Crystal  Symmetry  Case  Theory  Remark  Result  experiment
PtPd4Bi  #12  -  DFT-PBEsol  -  density of states within about 0.4 eV of the Fermi level 0.761 states/eV per atom  -
PtCoSi  #216  -  DFT-r2SCAN  -  density 11.48 g/cm³; mean distance to the nearest neighbour 2.366 Å; lattice constant a 5.465 Å; mean distance from the Co site to its 4 nearest neighbours 2.366 Å  -
LaEuPo2  P4/mmm  -  HSE12  -  net moment 1.76 μB per atom  -
TiNbN2  #25  -  DFT-HSE06  -  density of states within about 0.2 eV of the Fermi level 0.440 states/eV per atom; mean Fermi velocity 3.522 10⁵ m/s  -
Ba2Ir2CoRhB4  #21  -  DFT-PBEsol  -  density of states within about 0.2 eV of the Fermi level 0.275 states/eV per atom  -
B2NP  #31  at p = 9 GPa  PBEsol+D3(BJ)  -  theoretical band gap 0.00 eV  -
In4AlP4As  #44  biaxially strained by -1.5% in the (010) plane  DFT-HSE06  -  lowest optical phonon at the zone centre (negative if imaginary) 53.50 cm⁻¹  -
2H-ScCuO2  #194  -  DFT-r2SCAN  -  mean lattice thermal conductivity at 300 K 24.60 W/(m K); lattice thermal conductivity across the c axis at 300 K 20.95 W/(m K); lattice thermal conductivity along the c axis at 300 K 31.91 W/(m K); mean lattice thermal conductivity at 300 K with a single isotope of each element 25.25 W/(m K)  -
Cu2MnSiSe4  #121  keeping the Cu2CdSiSe4 lattice  PET-OMat-S+D3(BJ) (machine-learned potential)  -  lowest optical phonon at the zone centre (negative if imaginary) 58.10 cm⁻¹  -
Ni6In2C  #225  -  PET-OMat-S (machine-learned potential)  -  energy of formation -0.13 eV per atom  -
β-erbium dihydride  #225  -  LDA+U  -  density of states within about 0.2 eV of the Fermi level 2.299 states/eV per atom; mean Fermi velocity 0.522 10⁵ m/s; spin polarisation near the Fermi level -90.06 %; largest spin moment on one atom 2.505 μB  ordered moment 2.75 μB (powder, for Er, 166Er Mössbauer hyperfine field)
TlInSeBr6  #82  -  TASK  -  mean electron mass 0.68 electron masses  -
Hf3Zn2CdGa6  #12  -  DFT-r2SCAN  -  volume 16.8 Å³ per atom  -
TiTa2Nb3N6  #156  -  DFT-r2SCAN  -  density of states within about 0.4 eV of the Fermi level 0.281 states/eV per atom  -
Pb5SnS4Se2  P-3m1  +2.4% biaxial strain in the (11-20) plane  DFT-r2SCAN  without LO-TO splitting  top optical phonon 223 cm⁻¹  -
Ag2HgGeTe4  #82  biaxially strained by +0.75% in the (001) plane  MACE-MPA-0 (machine-learned potential)  -  lowest optical phonon at the zone centre (negative if imaginary) 27.26 cm⁻¹  -
BeZn4SeTe4  #160  -  PET-OMAD-S+D3(BJ) (machine-learned potential)  -  lowest optical phonon at the zone centre (negative if imaginary) 30.27 cm⁻¹; mean lattice thermal conductivity at 300 K 11.52 W/(m K); lattice thermal conductivity across the c axis at 300 K 12.76 W/(m K); lattice thermal conductivity along the c axis at 300 K 9.045 W/(m K); mean lattice thermal conductivity at 300 K with a single isotope of each element 12.04 W/(m K)  -
LaLu2Ga2  #139  -  DFT (LDA)  doubtful: it includes the strain energy of another functional's geometry  energy of formation -0.42 eV per atom  -
La2Ir2Au  #71  -  PET-OMat-S (machine-learned potential)  without LO-TO splitting  top optical phonon 143 cm⁻¹  -
Cu2HgSiSeS2Te  #8  -  DFT-HSE06  -  shortest distance from Se to its first shell of neighbours 2.297 Å; longest distance from Se to its first shell of neighbours 2.610 Å  -
Cs3FCl2  #164  -  SevenNet-0 (machine-learned potential)  without LO-TO splitting  top optical phonon 168 cm⁻¹  -
Y2NO  #12  -  SevenNet-0 (machine-learned potential)  -  volume 14.5 Å³ per atom  -
Ba4SbCl5  #71  -  DFT-r2SCAN  -  energy of formation -2.50 eV per atom  -
BaZn  #221  -  MACE-MPA-0 (machine-learned potential)  -  volume 34.6 Å³ per atom  -
Ti3Au  Cmcm  -  DFT-PBEsol  -  volume 16.4 Å³ per atom  Ti3Au (Pm-3m): volume 17.83 Å³/atom (diffraction)
Zr2TiVN4  #156  -  DFT-r2SCAN  -  resistivity at 300 K 93.7 μΩ cm  -
MnFeNiGa  #216  at p = 10 GPa  WC  -  net moment 1.00 μB per atom  MnFeNiGa (F-43m) at ambient pressure: saturation moment per atom 0.8625 μB (5 K, SQUID magnetometry)
Ta2RuNi  #123  -  r²SCAN+rVV10  -  volume 14.8 Å³ per atom  -
CsRbLi2SnSe4  #3  -  DFT-r2SCAN  -  lowest optical phonon at the zone centre (negative if imaginary) 28.12 cm⁻¹  -
MnIr3  #123  biaxially strained by +1.5% in the (110) plane  DFT-r2SCAN  not the ground state  net moment 0.00 μB per atom  -
InAl5As3P3  #156  biaxially strained by -2% in the (0001) plane  PET-OMAD-S (machine-learned potential)  -  energy relative to the unstrained cell 8.828 meV/atom; mean in-plane stress, positive in tension -3.235 GPa  -
CdZn5O6  P31m  on the lattice of MgZn5O6  DD-RSH-CAM  -  theoretical band gap 3.52 eV  -